Calculated properties

- NbMoAl6 [P4/mmm], -1.5% uniaxial strain along [001]: HSEsol theoretical band gap 0.00 eV
- Mn2CaSb2 [P-3m1]: N12 (remark: not the ground state) volume 21.7 Å³/atom
- monoclinic NbTe2 [C2/m]: PBEsol+DMFT largest lasting moment of a d shell in the paramagnet 0.147 μB, largest instantaneous moment of a d shell 1.747 μB, mass enhancement of the quasiparticles 1.098
- CdAu6Mn [C2/m]: PBEsol+DMFT largest lasting moment of a d shell in the paramagnet 3.868 μB, largest instantaneous moment of a d shell 3.950 μB
- beta-Li3PO4: mBEEF volume 9.5 Å³/atom; vs experiment: volume 9.72 Å³/atom (diffraction)
- Al4ScY [Pmma]: r2SCAN volume 19.1 Å³/atom
- AlIn5YN7 [R3m], under biaxial strain of +1% in the (0001) plane: r2SCAN strain normal to the (0001) plane -0.499 %
- Au4Sn2BiSb [I-4m2]: HSE06 density of states within about 0.2 eV of the Fermi level 0.342 states/eV per atom
- Hf2Mo2C3 [R3m]: MACE-MPA-0 (machine-learned potential) elastic constant C44 51.88 GPa, Poisson's ratio (Hill average) 0.345, longitudinal speed of sound in a polycrystal 5.720 km/s, transverse speed of sound in a polycrystal 2.784 km/s, elastic Debye temperature 401.1 K
- C26H16 [P-1], at p = 1.5 GPa: SCC-DFTB+LJ (tight binding) theoretical band gap 0.48 eV; vs experiment: C26H16 (P-1) at ambient pressure: optical gap 1.4 eV (lowest singlet exciton)
- AlNb3 [P4/mmm]: PBEsol elastic constant C33 255.9 GPa, elastic constant C44 61.04 GPa, Poisson's ratio (Hill average) 0.331, longitudinal speed of sound in a polycrystal 5.832 km/s, transverse speed of sound in a polycrystal 2.933 km/s, elastic Debye temperature 380.6 K; vs experiment: AlNb3 (Pm-3n): longitudinal speed of sound 5.76 km/s (polycrystal, 300 K), Debye temperature 283 K (calorimetric, low-temperature specific heat)
- GaPd6Ba2As [R-3m], -1.5% strain applied along the [0001] axis: LDA (remark: doubtful: the average over energy may be far from the value at the Fermi level itself, and can even change the other way) density of states within about 0.2 eV of the Fermi level 0.317 states/eV per atom
- CrPt2In [P4/mmm], -1.2% biaxial strain in the (001) plane: SCAN net moment 0.00 μB/atom
- Zn2Au2Ba3P4 [P-3m1], at p = 4 GPa: v2-sregTM density of states within about 0.4 eV of the Fermi level 0.185 states/eV per atom
- PuTl3 [Pm-3m]: PBEsol transverse speed of sound in a polycrystal 1.429 km/s, elastic Debye temperature 160.7 K
- ZrHf2O [Cc], under biaxial strain of +0.5% in the (001) plane: PBEsol volume 17.1 Å³/atom
- HgZnCdMgTe4 [Pmm2]: HSE06 theoretical band gap 1.47 eV
- Ca2IrRhZn4 [Amm2]: r2SCAN+D3(BJ)-ATM+SOC theoretical band gap 0.00 eV
- GaAlAu2Se4 [I222]: evGW@r2SCAN theoretical band gap 1.76 eV
- AgBGeO4 [I-4]: r2SCAN onset of strong absorption (10 per μm) 4.931 eV, reflectance at 589 nm 8.921 %, refractive index at 589 nm 1.852, extinction coefficient at 589 nm 0.000, refractive index at 193 nm 1.950, extinction coefficient at 193 nm 0.343
- C22H12O4 [P-1]: rVV10 (remark: doubtful: the cell isn't fully relaxed) volume 9.7 Å³/atom
- ZrNi2Si3 [I4/mmm]: r2SCAN volume 13.9 Å³/atom
- WNb2Hf2C5 [R3m], under biaxial strain of +0.8% in the (0001) plane: r2SCAN+SOC density of states within about 0.2 eV of the Fermi level 0.259 states/eV per atom
- CdHgSTe [R3m]: SevenNet-0 (machine-learned potential) shear modulus (Hill average) 9.21 GPa, Young's modulus (Hill average) 25.56 GPa, elastic constant C11 51.69 GPa, elastic constant C12 30.23 GPa, elastic constant C13 28.39 GPa, elastic constant C33 61.93 GPa